First-principles data

Experimentally, TeO2 (alpha, tetragonal paratellurite, P41212) has an electronic permittivity of 5.38 (single crystal, along c, 300 K, FT-IR reflectance). Experimentally, TeO2 (phase not stated) has a refractive index of 2.26 (single crystal, at 630 nm, anomalous Bragg diffraction geometry). When gamma-tellurium(IV) oxide is calculated with DFT (PBEsol), the lowest zone-center optical phonon frequency (negative if imaginary) is 56.38 cm⁻¹, the ε∞ (isotropic average) is 5.433 and the orientationally averaged refractive index in the long-wavelength limit is 2.331.
When MgTiO3 (geikielite (hexagonal), R-3) is measured, the refractive index is 2.19 (mean index). We ran r2SCAN+D3(BJ) on MgTiO3 (magnesium titanium trioxide) (#36) and found that its lowest zone-center optical phonon frequency (negative if imaginary) is 80.60 cm⁻¹, its ε∞ (isotropic average) is 4.865 and its orientationally averaged refractive index in the long-wavelength limit is 2.206.
We ran HSE06 hybrid DFT on Rh3Al5 (#35) (keeping the Ag3Al5 lattice) and found that its computed VBM–CBM gap is 0.00 eV.
When ZnAlBS4 (#82) is calculated with DFT-LDA, the E_f is -0.92 eV/atom.
When CdGaAlSTeSe2 (P1) is calculated with r2SCAN meta-GGA, the average distance from Te to its 3 nearest neighbors is 2.678 angstrom.
We ran MACE-MPA-0 (machine-learned potential) on Y2MnFe3Al4C2 (#69) (remark: without LO-TO splitting) and found that its highest-frequency Γ mode without LO–TO splitting is 591 cm⁻¹.
We ran r2SCAN meta-GGA on Y3Sc2AlN6 (#123) and found that its electron effective mass is 0.25 m_0.
We ran WC on CaHfAu2 (#123) and found that its E_f is -0.63 eV/atom.
When Zn3S2Te (#119) (-1% strain applied along the [001] axis) is calculated with r2SCAN meta-GGA, the elastic strain energy is 0.352 meV per atom and the uniaxial stress (+ tensile, − compressive) is -0.415 GPa.
When Li2PtO3 (lithium platinate) (#12) (+1.5% strain applied along the [100] axis) is calculated with r2SCAN meta-GGA, the elastic strain energy is 1.144 meV per atom and the uniaxial stress (+ tensile, − compressive) is 2.635 GPa.
When CaAuAs (#187) (+4.5% axial strain along [1-100] at fixed cross-section) is calculated with optPBE-vdW, the DOS within ~0.2 eV of EF is 0.253 states/eV per atom, the average Fermi velocity is 3.598 10⁵ m/s, the elastic strain energy is 15.99 meV per atom and the uniaxial stress (+ tensile, − compressive) is 4.604 GPa.
We ran PET-OMat-S+D3(BJ) (machine-learned potential) on SrCaO2 (#123) and found that its mean atomic volume is 15.6 Å^3/atom.
When Sr3STe2 (#164) is calculated with optB88-vdW, the E_f is -2.14 eV/atom.
We ran DFT (PBEsol) on BaYCu2Ge2 (#164) and found that its lowest zone-center optical phonon frequency (negative if imaginary) is 67.82 cm⁻¹.
We ran r2SCAN meta-GGA on ZnLaRu2Ge2 (#99) and found that its DOS within ~0.2 eV of EF is 0.367 states/eV per atom, its direction-averaged Drude plasma frequency is 2.940 eV, its unscreened plasma energy in the basal plane is 3.045 eV, its ωp ∥ c is 2.719 eV, its product of resistivity and electron mean free path, averaged over directions is 24.75 10⁻¹⁶ Ω m² and its basal-plane resistivity scaling figure of merit (ρ0λ) is 22.30 10⁻¹⁶ Ω m².
We ran HSE06 hybrid DFT on Pd3PtTe4 (C2/m) and found that its computed VBM–CBM gap is 0.00 eV.